Computed values

formula  space group  system  functional  result  experiment
wurtzite GaP  -  -  GGA-PBEsol  average volume per atom 20 Å3/atom  GaP (F-43m): volume = 20.24 Å³/atom (diffraction)
NbP  I41md  -0.75% biaxial strain in the (110) plane  GGA-PBEsol  out-of-plane strain ε⊥ for the (110) orientation 0.347 %  -